CuIn [R-3m], at 20 GPa by DFT (PBE) => V/N 15 Å³ per atom
Hf₃Si₃N₈ [R3̄m, rhombohedral] by MACE-MPA-0 (machine-learned potential) => V/N 11 Å³ per atom
Bi [P6₃/mmc, hexagonal] by AM05 => V/N 30 Å³ per atom [experiment: Bi (R-3m): volume 34.99 Å³/atom (4 K, diffraction)]
GaHg [P2₁3, cubic] by PET-OMAD-S (machine-learned potential) => V/N 21 Å³ per atom